As measured, unstrained ZnSe (wurtzite, P63mc) has a band gap of 2.8 eV (300 K, direct).
Q: What does HISS give for hexagonal zinc monoselenide (-4.5% biaxial strain in the (10-10) plane)?
A: The computed band gap is 2.98 eV.

Q: What does PBEsol+D3(BJ) give for CdHgTe2 [Pmn21] (at 1 GPa) (remark: doubtful: the gap is so narrow that the bands may be crossed or inverted)?
A: The computed band gap is 0.03 eV.

As measured, InPd2Zr (Heusler, Fm-3m) has a band gap of 0 eV (a metal, no gap).
Task: estimate the PBEsol result for InPd<sub>2</sub>Zr [P6<sub>3</sub>/mmc].
Answer: computed band gap 0.00 eV

Q: What does SCAN give for YGaN2 [P3m1] (on the lattice of YAlN2)?
A: The computed band gap is 1.36 eV.

As measured, unstrained FeCo2Ga (Fm-3m) has a band gap of 0 eV (metallic, no gap).
Q: What does HSE06 give for FeCo2Ga [Fm-3m] (-1.5% uniaxial strain along [111])?
A: The computed band gap is 0.00 eV.

Q: What does HSE06 give for digold sulfide (Au<sub>2</sub>S) [Pn-3m] (+1.6% uniaxial strain along [111], other dimensions held)?
A: The computed band gap is 3.05 eV.

Q: What does HSEsol give for TiPd5Si4 [P4/mmm]?
A: The computed band gap is 0.00 eV.

Q: What does HISS give for KLiNb<sub>2</sub>O<sub>6</sub> [R3]?
A: The computed band gap is 4.78 eV.

Q: What does r²SCAN give for AuPtW [I4mm]?
A: The computed band gap is 0.00 eV.

Task: estimate the HSE06 result for CsKO<sub>2</sub>Pd [C2/m].
Answer: computed band gap 3.10 eV

Q: What does HSE06 give for cubic MoO<sub>3</sub>Pb?
A: The computed band gap is 0.00 eV.

Q: What does r2SCAN+rVV10 give for AlTa<sub>2</sub>W<sub>2</sub> [I4/mmm] (on the lattice of Ta2W2Cu)?
A: The computed band gap is 0.00 eV.

Experimentally, unstrained GaN (P63mc) has a band gap of 3.39 eV (bulk).
Task: estimate the DSH result for rock-salt gallium mononitride (-1% biaxial strain in the (111) plane).
Answer: computed band gap 2.54 eV

Task: estimate the PBEsol result for CrTiSi3C5 [P3m1] (+1% biaxial strain in the (0001) plane, other dimensions held).
Answer: computed band gap 0.00 eV

Task: estimate the HSE06 result for calcium orthosilicate (Ca<sub>2</sub>SiO<sub>4</sub>) [P2<sub>1</sub>/m].
Answer: computed band gap 6.01 eV

Task: estimate the HSE06 result for ZrTa2C [Cmmm] (+1% biaxial strain in the (001) plane).
Answer: computed band gap 0.00 eV

In experiments on Rb2SnCl6 (Fm-3m), the optical gap is 4.42 eV (powder, diffuse reflectance).
Task: estimate the HSE06 result for vacancy-ordered double perovskite rubidium hexachlorostannate(IV) [Fm-3m].
Answer: computed band gap 3.92 eV

Task: estimate the MN12-SX result for C<sub>3</sub>GeSi<sub>4</sub> [I-42m] (-0.5% uniaxial strain along [110]).
Answer: computed band gap 0.84 eV

Q: What does HISS+SOC give for Ag<sub>3</sub>Br<sub>6</sub>Lu [R3] (on the lattice of Na3LuBr6)?
A: The computed band gap is 3.94 eV.

Q: What does PBEsol give for As<sub>3</sub>Ga<sub>2</sub>In [Cmc2<sub>1</sub>] (remark: doubtful: the gap is so narrow that the bands may be crossed or inverted)?
A: The computed band gap is 0.02 eV.

Task: estimate the LDA result for MgSe<sub>2</sub>Te<sub>3</sub>Zn<sub>4</sub> [I-4m2].
Answer: computed band gap 0.95 eV

Task: estimate the HSE06 result for AgCs<sub>4</sub>I<sub>3</sub> [Cmmm] (at 8 GPa).
Answer: computed band gap 1.38 eV

Q: What does HISS+SOC give for Cu<sub>2</sub>NbRu [P4/mmm] (on the lattice of NbRuIr2)?
A: The computed band gap is 0.00 eV.

Q: What does HSE06 give for InN<sub>3</sub>Sc<sub>2</sub> [I4/mmm] (at 20 GPa)?
A: The computed band gap is 1.44 eV.

Q: What does HSE06+D3 give for Ga<sub>4</sub>S<sub>2</sub>SeTe [Cm]?
A: The computed band gap is 1.83 eV.

Task: estimate the SCAN0 result for At<sub>2</sub>CsFr [P4/mmm].
Answer: computed band gap 4.53 eV

In the lab, Lu2S3 (R-3c) shows a band gap of 3.2 eV.
Task: estimate the HSE06+D3(BJ) result for lutetium sesquisulfide (Lu<sub>2</sub>S<sub>3</sub>) [Pnma].
Answer: computed band gap 1.31 eV

Task: estimate the HSE06 result for CaTeF6 [Fm-3m].
Answer: computed band gap 5.76 eV

Task: estimate the PBEsol result for lanthanum orthotantalate (LaTaO<sub>4</sub>) [I4<sub>1</sub>/a].
Answer: computed band gap 4.61 eV

Task: estimate the r²SCAN result for In4S2Te3Se [P1] (+1% biaxial strain in the (010) plane).
Answer: computed band gap 1.41 eV

Q: What does HSE12s give for Ca<sub>2</sub>OSb<sub>2</sub>Zn<sub>2</sub> [P6<sub>3</sub>/mmc]?
A: The computed band gap is 1.04 eV.

Task: estimate the HISS+SOC result for GaInLuY [P4mm].
Answer: computed band gap 0.00 eV